DFT results

Task: estimate the r2SCAN meta-GGA result for MnCdTe2 [P-3m1] (remark: doubtful: it includes the strain energy of another functional's geometry).
Answer: E_f -0.44 eV atom⁻¹

Q: What does HSE06 hybrid DFT give for K2NiF4-type Sr2SnO4 [I4/mmm]?
A: The theoretical band gap is 4.49 eV.
Experimentally, Sr2SnO4 (Cmce) has an optical gap of 4.6 eV (roughly, at an unstated temperature, by optical absorption).

Task: estimate the SevenNet-0 (machine-learned potential) result for HfSiO4 [P-6m2] (+2% biaxial strain in the (10-10) plane).
Answer: strain energy E_s 6.688 meV atom⁻¹ and mean in-plane stress (negative in compression) 2.329 GPa

Q: What does r2SCAN meta-GGA give for Zr2Fe [I4/mcm] (+2.25% shear deformation between [001] and [110])?
A: The electronic DOS in a window of about ±0.2 eV centered on the Fermi energy is 0.869 states/eV per atom, the strain energy E_s is 0.790 meV atom⁻¹ and the shearing stress is 0.588 GPa.

Q: What does DFT (PBEsol) give for cubic SrTiO3 [Pm-3m] (+2.4% uniaxial strain along [111])?
A: The a is 3.910 Å, the density ρ is 5.101 g cm⁻³, the mean nearest-neighbor separation is 2.111 Å, the minimum first-shell coordination distance d_min of O is 1.955 Å, the longest O–X distance (X = first-shell neighbor) is 1.955 Å and the mean transverse normal strain is -0.571 %.
Measurements on unstrained SrTiO3 (Pm-3m) find a density of 5.122 g/cm³ (293 K). Measurements on unstrained SrTiO3 (cubic perovskite, Pm-3m) find a = 3.904 Å (300 K, X-ray diffraction).

Task: estimate the DFT-LDA result for ZnAl2O4 spinel [Fd-3m].
Answer: electron band mass 0.35 m₀

Q: What does WC give for rock-salt ScN [Fm-3m]?
A: The incompressibility is 212 GPa.
As measured, ScN (Fm-3m) has a bulk modulus of 221 GPa (powder, synchrotron XRD in a diamond anvil cell to 53.9 GPa).

Q: What does PET-OMAD-S+D3(BJ) (machine-learned potential) give for 2H-CuGaO2 [P6_3/mmc] ((0001) in-plane biaxial strain of +2%)?
A: The strain energy E_s is 7.433 meV atom⁻¹ and the mean in-plane stress (negative in compression) is 5.354 GPa.